{"compound": "Rb5Ca2Y2TaO10", "space_group": "C2/m", "method": "an estimate of Ce³⁺'s light (r²SCAN+U ΔSCF and a learned potential's force constants, scaled to measurement)", "estimated energy of Ce³⁺'s 5d-4f emission [eV]": 1.92}